How well do first-principles methods describe Lu5Au2Te2 (Cmce)?

Volume. Calculations give 25.04 Å³/atom with r2SCAN+rVV10. Experiment gives 25.13 Å³/atom (293 K, diffraction).